HSE predicts that RaSrHf2O6 (Pmma) has a computed bandgap energy of 5.35 eV. HSE predicts that ordered Cs1.5K0.5O (No. 166) has a computed minimum direct band gap of 1.68 eV. r²SCAN gives double perovskite strontium nickel tungstate (No. 87) a computed minimum direct band gap of 2.84 eV. In the lab, it shows a band gap of 3.17 eV (powder, diffuse reflectance). r²SCAN gives Ga2Pd2Sr (No. 139) a cell volume per atom of 20.2 Å³/atom. PBEsol+DMFT at 600 K, paramagnetic gives perovskite KVF3 (Pm-3m) (double counting: following, kelvin: 600) a DMFT-calculated electronic gap of the paramagnet of 4.1 eV, a largest screened local moment along one axis from paramagnetic DMFT of 3.0 μB and a maximum DMFT instantaneous local moment √⟨m_z²⟩ of 3.00 μB. r2SCAN+rVV10 predicts that MnO4Sb (No. 65) has a cell volume per atom of 11.2 Å³/atom. r2SCAN+U predicts that Cs4NiO5 (No. 2) has a cell volume per atom of 24.6 Å³/atom. r²SCAN predicts that As2HMn2Rb (No. 107) has a ρ of 4.53 g/cm³, a decomposition energy ΔEd (compound minus competing phases) of 19 meV per atom and a cohesive energy Ec of 3.04 eV per atom. r2SCAN+U+rVV10 gives F8MnTa (No. 65) a cell volume per atom of 12.2 Å³/atom. r²SCAN gives Ga2Mn6Pt9Zn2 (No. 99) a largest local moment of 4.06 μB, a magnetization of 0.00 T, a magnitude of the spin polarization at the Fermi level of 0.0 % and a magnetic energy difference ΔE = E_other − EFM (lowest-energy other order) of -165 meV per magnetic atom. r²SCAN gives GeMn2 (No. 225) a heat of formation of -0.14 eV per atom. r2SCAN+U predicts that Tl3NiF5 (Pmm2) has a computed bandgap energy of 3.27 eV. r²SCAN gives ordered Cs0.75K0.25O (No. 6) a cell volume per atom of 25.5 Å³/atom. r2SCAN+U predicts that tetragonal perovskite potassium manganese fluoride (No. 140) has a magnetic moment of 0.00 Bohr magnetons per atom. GGA-PBEsol predicts that As3PSc5 (No. 129) has a PBEsol temperature derivative of pressure at constant volume and 300 K of 2.80 MPa/K. r2SCAN+rVV10 predicts that Ag2HgP2 (No. 63) has a decomposition energy ΔEd (compound minus competing phases) of 27 meV per atom. r²SCAN gives LaB3O6 (lanthanum metaborate) (No. 9) a shear modulus of 116 GPa and an elastic modulus of 286 GPa. r²SCAN gives Ru2ScV (No. 225) a magnetic moment of 0.00 Bohr magnetons per atom. PBE+U fit to orders, Monte Carlo gives CrMoO4 (No. 65) (transition: Curie) a Curie temperature from energy mapping of 234 K. LAK gives NaSrP (P-62m) a heat of formation of -0.96 eV per atom. GGA-PBE predicts that L10 IrTa has an incompressibility of 277 GPa. GGA-PBE predicts that NiO2 (nickel dioxide) (No. 58) has a shear modulus of 101 GPa and an elastic modulus of 259 GPa. r²SCAN predicts that FeH7LiMg (No. 20) has a magnetic moment of 0.00 Bohr magnetons per atom. r²SCAN predicts that TlMnFeS3 (Ama2) has a largest local moment of 3.65 μB, a magnetization of 0.00 T and a magnetic energy difference ΔE = E_other − EFM (lowest-energy other order) of -429 meV per magnetic atom.